[GFN1-xTB (tight binding)] ordered In₀.₅Ga₀.₅N (No. 156): elastic constant C44 = 31.31 GPa, Poisson's ratio (Hill average) = 0.309, Vickers hardness (empirical estimate) = 5.688 GPa, longitudinal speed of sound in a polycrystal = 4.812 km/s, transverse speed of sound in a polycrystal = 2.529 km/s, elastic Debye temperature = 341.5 K
[HSE06@PBE] GeH (No. 164): calculated smallest direct gap = 1.673 eV
[PET-MAD-S 1.6 (machine-learned potential)] KNbCl₆ (No. 119) (remark: doubtful: it includes the strain energy of another functional's geometry): formation energy = -1.73 eV per atom
[PBEsol] NiPtAg₂Cu₄ (No. 123), -2.4% isotropic strain within the (001) plane: strain normal to the (001) plane = 4.194 %
[PET-OMat-S (machine-learned potential)] In₂GaP₃ (No. 156): lowest optical phonon at the zone centre (negative if imaginary) = 49.50 cm⁻¹
[r2SCAN] Ba₂MnO₃F (No. 129): net magnetic moment = 0.57 μB per atom
[EAM (force field)] TaCo₂ (No. 227): volume = 13.0 Å³ per atom [measured: volume = 12.59 Å³/atom (diffraction)]
[HSE06@PBE] InPS₄ (No. 82), +3% axial strain in the [100] direction: calculated band gap = 3.32 eV [measured: unstrained InPS4 (I-4): band gap = 3.44 eV]
[revPBE] LaZnSn (No. 46), -1.6% axial strain in the [010] direction: density of states within about 0.2 eV of the Fermi level = 0.619 states/eV per atom
[PET-MAD-S 1.6+D3(BJ) (machine-learned potential)] ordered AlP₀.₅Sb₀.₅ (No. 160), under uniaxial strain of -3% in the [0001] direction, other dimensions fixed: energy relative to the unstrained cell = 9.328 meV/atom, uniaxial stress, positive in tension = -4.133 GPa
[LDA] VPtS₂Se₂ (No. 10): net magnetic moment = 0.19 μB per atom
[PET-OMat-S (machine-learned potential)] FeCo₆Ni (No. 6): bulk modulus = 174 GPa